Computed values

## SnSeTe, sheet
PBE results
density of states within about 0.2 eV of the Fermi level: 0.388 states/eV per atom

## cubic InP (F4̄3m, No. 216)
PET-OMAD-S (machine-learned potential) results
shear modulus (Hill average): 31.61 GPa
Young's modulus (Hill average): 81.32 GPa
elastic constant C11: 90.39 GPa
elastic constant C12: 49.95 GPa
elastic constant C44: 42.64 GPa
Poisson's ratio (Hill average): 0.286
experiment: shear modulus 34.3 GPa (isotropic average of measured elastic constants), Young's modulus 89 GPa, C11 102.2 GPa (zinc-blende, single crystal, 298 K, average of three measurements, ultrasound velocity), C12 57.6 GPa (single crystal, 298 K), C44 44.2 GPa (zinc-blende, single crystal, 298 K, average of three measurements, ultrasound velocity), Poisson's ratio 0.36

## zinc-blende CdS (F4̄3m, No. 216)
LDA results
hole mass (harmonic mean over directions): 0.235 m_e
experiment: CdS (P63mc): hole mass 0.8 m_e (density-of-states)

## Sr₂PtSeO₆ (I4/m, No. 87), with the lattice vectors of Sr₂PtTeO₆
PBE results
mean distance to the nearest neighbour: 2.180 Å
mean distance from the Se site to its 6 nearest neighbours: 2.062 Å

## TaNb₅N₆ (P6̄, No. 174)
r2SCAN results
density of states within about 0.4 eV of the Fermi level: 0.126 states/eV per atom

## CdSnSbBi (R3m), +1.5% biaxial strain in the (0001) plane
PET-OMat-S (machine-learned potential) results
volume: 38.9 Å³ per atom

## K₄SbTaO₆ (P3, No. 143)
PBE results
lattice constant a: 6.127 Å
lattice constant c: 6.589 Å
density: 4.303 g/cm³
mean distance to the nearest neighbour: 2.206 Å
shortest distance from K to its first shell of neighbours: 2.527 Å
longest distance from K to its first shell of neighbours: 3.576 Å

## Sn4C3Ge (Amm2)
SCAN results
density of states within about 0.2 eV of the Fermi level: 0.079 states/eV per atom

## SrZrPd₂Bi₂ (R3m, No. 160)
PBEsol results
volume: 24.8 Å³ per atom

## LuAl₃O₆ (R3, No. 146)
PBEsol results
static dielectric constant: 12.5

## Si5GeN8 (Cc)
r2SCAN results
mean electron effective mass: 0.50 electron masses

## ordered SnS₁.₇₅Se₀.₂₅ (R3m, No. 160), uniaxial strain ∥ [0001]: +2%
PBE results
volume: 25.2 Å³ per atom